DFT results

Ag₂Y (I4/mmm, no. 139) by PBE → a 3.748 angstrom, unit-cell parameter c 9.263 angstrom, density 7.774 g cm⁻³, ⟨dNN⟩ 3.045 angstrom [experimental value: a = 3.701, c = 9.201 Å (MoSi2 type)]
Li3AlAs2Mo2O14 (P-1), +2.4% uniaxial strain along [001] by PBE → a 5.252 angstrom, unit-cell parameter b 5.453 angstrom, unit-cell parameter c 9.820 angstrom, density 3.935 g cm⁻³, ⟨dNN⟩ 1.801 angstrom, shortest bond length from Li to its first coordination sphere 2.066 angstrom [experimental value: Li3AlAs2Mo2O14 (P-1): a = 5.213, b = 5.426, c = 9.474 Å (single crystal, 298 K, single-crystal X-ray diffraction, on the paper's own axes)]